DFT results

According to MS2, bcc K has a G_iso of 1.29 GPa, a polycrystalline Young's modulus E of 3.47 GPa, a ν_iso of 0.339, an elastic modulus C11 of 4.1 GPa, an elastic modulus C12 of 3.3 GPa and an elastic modulus C13 of 3.3 GPa. In the lab, K (Im-3m) shows a shear modulus of 1.3 GPa (bcc), a Young's modulus of 3.6 GPa (bcc), a Poisson's ratio of 0.352, a C11 of 4.16 GPa (6 K) and a C12 of 3.14 GPa (A2, single crystal, 298 K, adiabatic).